Q: What does PET-OMAD-S+D3(BJ) (machine-learned potential) give for ZB indium(III) arsenide ((001)-plane biaxial strain: -0.8%)?
A: The wavenumber of the lowest-lying optical phonon at the Brillouin zone centre (negative if imaginary) is 219.0 cm^-1.

Task: estimate the revPBE result for Sn2SSe (space group Imma).
Answer: V/N 27 Å3/atom

Experiment gives unstrained Ti2O3 (R-3c) a volume of 10.53 Å³/atom (diffraction).
Task: estimate the GFN1-xTB (tight binding) result for alpha-titanium sesquioxide (+0.5% [112̄0] uniaxial strain).
Answer: V/N 9 Å3/atom

Task: estimate the Stillinger-Weber (force field) result for Zn₄SSe₃ (space group Cc, #9).
Answer: total energy with respect to the Cm configuration with 42% unlike-atom pairs -0.028 meV per atom